Calculated properties

Ga2Te5 [I4/m] was studied in DFT-HSE06, where its computed maximum gap around the Fermi energy equals 1.630 eV and its computed E_LUMO − E_HOMO equals 1.630 eV. Experimentally, Ga2Te5 (I4/m) has a smallest direct gap of 1.36 eV (film, optical absorption corrected for scattering).
Sb substituting for Zr in ZrS2 [P63mc] (1 in 8) was studied in rVV10 (remark: doubtful: the moment doesn't fit the electron count, so bands are partly filled on this k-mesh), where its computed maximum gap around the Fermi energy equals 0.560 eV and its computed E_LUMO − E_HOMO equals 0.000 eV. Experiment gives undoped ZrS2 (C6, P-3m1) a band gap of 1.68 eV (indirect).